Crystal, Space group, experiment, Method, Result
LuSc2Ru, I-42m, -, "r2SCAN, from the Fermi surface", average plasma frequency 1.63 eV
ZnBeGeS₄, No. 82, -, HSE, cell volume per atom 19.5 Å³/atom
ordered Ba₀.₅Sr₁.₅NCl, No. 160, -, HSE, calculated minimum direct band gap 2.37 eV
Li₃BiSe₃, No. 161, -, HSE, calculated band gap 2.90 eV
Ba₄Pd₅Si₃, No. 146, -, r²SCAN, formation energy from the elements -0.69 eV per atom
YCl₃, No. 167, -, HSE, calculated minimum direct band gap 6.07 eV
ZrSe2Cl2, C2/m, -, r2SCAN+rVV10, formation energy from the elements -1.59 eV per atom
Ru₂HfIn, No. 225, -, r²SCAN, cell volume per atom 16.6 Å³/atom
LiYSi, P-6m2, -, r²SCAN, ρ_calc 3.48 g cm⁻³; formation energy ΔE_cp relative to the most competing phases 145 meV per atom; cohesive energy of the solid 3.98 eV per atom; Fermi-level density of states 0.34 per eV per atom
Ag₅PS₄Cl₂, No. 38, volume 21.53 Å³/atom (diffraction), r2SCAN+rVV10, cell volume per atom 21.0 Å³/atom
Ce₂RuN₃H, No. 71, -, r²SCAN, formation energy from the elements -1.14 eV per atom
RbEuCl3, Pm-3m, -, r2SCAN+rVV10, magnetic moment per atom 1.40 Bohr magnetons per atom
ZnSb₂O₃Cl₂, No. 155, -, r2SCAN+D4, magnetic moment per atom 0.00 Bohr magnetons per atom
Ba₂Ru₂AuB₂, No. 139, -, GGA-PBEsol, cell volume per atom 20.9 Å³/atom
Rb2ScInO4, R-3m, -, r²SCAN, cell volume per atom 15.1 Å³/atom
RbLiSe, No. 129, -, DD-RSH-CAM with spin-orbit coupling, calculated DD-RSH-CAM minimum direct gap minus fundamental gap 0.07 eV
TlGa(BO₃)₂, No. 149, -, r²SCAN, magnetic moment per atom 0.00 Bohr magnetons per atom
Hg₃In₂Se₆, No. 157, -, optB86b-vdW, magnetic moment per atom 0.00 Bohr magnetons per atom
Cu₂SiSeS₂, No. 44, -, r²SCAN, ρ_calc 4.46 g cm⁻³; formation energy ΔE_cp relative to the most competing phases 3 meV per atom; cohesive energy of the solid 3.97 eV per atom
Li₃NbS₄, No. 215, "Li3NbS4 (rock salt): density 2.92 g/cm³ (powder, mechanochemically prepared, may contain amorphous phase, gas pycnometry)", r2SCAN+rVV10, ρ_calc 1.87 g cm⁻³; formation energy ΔE_cp relative to the most competing phases 97 meV per atom; cohesive energy of the solid 4.25 eV per atom
AgMgF₅, No. 11, -, r²SCAN, calculated Kane energy at the minimum direct band gap 0.04 eV
CsAu3, I41/amd, -, r²SCAN, ρ_calc 9.05 g cm⁻³; cohesive energy of the solid 2.97 eV per atom; Fermi-level density of states 0.139 per eV per atom
RuZn, P4/nmm, -, r²SCAN, calculated band gap 0.00 eV
TaO₂F, No. 9, -, "r2SCAN, of the electrons alone, at long wavelengths", n 1.989; n_max − n_min 0.353